Simulation summary

With PBE+D3(BJ), we obtain for VSnS3Se [P3m1, #156] a volume of 20.7 Å³ per atom. Calculations on Sr2RuBiO6 [P4/mmm, #123] with r²SCAN yield a density of states within about 0.2 eV of the Fermi level of 0.215 states/eV per atom, a spin polarisation near the Fermi level of -45.66 % and a largest spin moment on one atom of 2.036 μB. With GFN1-xTB (tight binding), we obtain for Pb6SnSe7 [I4/mmm, #139] (under uniaxial strain of -2% in the [001] direction) a volume of 24.9 Å³ per atom. Calculations on ZrSi2O6 [C222, #21] ((001) in-plane biaxial strain of +1.2%) with rigid-ion Morse (force field) yield an energy relative to the unstrained cell of 1.320 meV/atom and a mean in-plane stress, positive in tension of 0.997 GPa. Calculations on HgMgS2 [P3m1, #156] with PBE yield a volume of 25.0 Å³ per atom. Calculations on Mg2HfZrO6 [Fm-3m, #225] with PBEsol yield a density of 5.161 g/cm³, a mean distance to the nearest neighbour of 2.190 Å, a lattice constant a of 8.109 Å and a mean distance from the Mg site to its 12 nearest neighbours of 2.867 Å. With PBE, we obtain for Zn2AsH [P4/mmm, #123] an elastic Debye temperature of 288.7 K. Calculations on CdZnSSe [Amm2, #38] with rev-vdW-DF2 yield a formation energy of -0.39 eV per atom. Calculations on BaCaSn2O6 [Pm, #6] with PBEsol yield a mean distance from the Sn site to its 6 nearest neighbours of 2.051 Å. With r²SCAN, we obtain for Co2GeSi [P21] a shortest distance from Ge to its first shell of neighbours of 2.342 Å and a longest distance from Ge to its first shell of neighbours of 2.810 Å. Calculations on HfWTi2O8 [Pm, #6] ((001) in-plane biaxial strain of +1%) with PBEsol (remark: doubtful) yield a density of states within about 0.4 eV of the Fermi level of 0.430 states/eV per atom. With PBE, we obtain for In5P4As [Imm2, #44] (under uniaxial strain of +1.5% in the [010] direction) a longest distance from P to its first shell of neighbours of 2.598 Å and a mean transverse strain of -0.400 %. Experimentally, GaSe (P-6m2) has a volume of 24.14 Å³/atom (diffraction). Calculations on GaSe [P-6m2] with PBE+D3 yield a volume of 25.2 Å³ per atom. Calculations on Na6CS [P-6m2, #187] (at the lattice parameters of Na6CSe) with PBEsol yield a density of states within about 0.2 eV of the Fermi level of 0.243 states/eV per atom. Calculations on Hf3P4 [I-43d, #220] with PET-OMat-S (machine-learned potential) yield a longitudinal speed of sound in a polycrystal of 4.835 km/s, a transverse speed of sound in a polycrystal of 2.590 km/s and an elastic Debye temperature of 333.8 K. With PBEsol, we obtain for rock-salt TiC [Fm-3m] a density of states within about 0.2 eV of the Fermi level of 0.150 states/eV per atom. Calculations on WMo6C7 [P-6m2] (-0.8% biaxial strain in the (11-20) plane) with PBEsol yield a density of states within about 0.4 eV of the Fermi level of 0.213 states/eV per atom, an energy relative to the unstrained cell of 3.420 meV/atom and a mean in-plane stress, positive in tension of -6.739 GPa. With PET-OMAD-S (machine-learned potential), we obtain for Na4Au2CTe [Amm2, #38] a volume of 23.5 Å³ per atom. Calculations on Cr2Fe2C [P4/mmm, #123] (under uniaxial strain of +2% in the [001] direction) with PBE (remark: doubtful: the average over energy may be far from the value at the Fermi level itself, and can even change the other way) yield a density of states within about 0.2 eV of the Fermi level of 0.902 states/eV per atom. Measurements on WSSe (Janus 2H-type monolayer, P3m1) find a highest zone-centre phonon of 420 cm⁻¹ (monolayer, 298 K, Raman). With GFN1-xTB (tight binding), we obtain for WSSe [P-3m1, #164] (under uniaxial strain of +1.5% in the [11-20] direction) (remark: without LO-TO splitting) a highest zone-center phonon of 423 cm⁻¹. With PET-OMAD-S (machine-learned potential), we obtain for hcp Ag [P63/mmc] (-1.2% biaxial strain in the (0001) plane) a lowest optical phonon at the zone centre (negative if imaginary) of 77.11 cm⁻¹. With PW91, we obtain for As [Pm-3m] (remark: doubtful) a mean Fermi velocity of 15.85 10⁵ m/s. With HSE06@PBE, we obtain for GeSi3 [P-4m2, #115] ((100) biaxial strain, ε_∥ = +2%, ε_⊥ = 0) a calculated band gap of 0.85 eV. Calculations on WS3 [P4/ncc] with PBE0 yield a calculated band gap of 2.36 eV.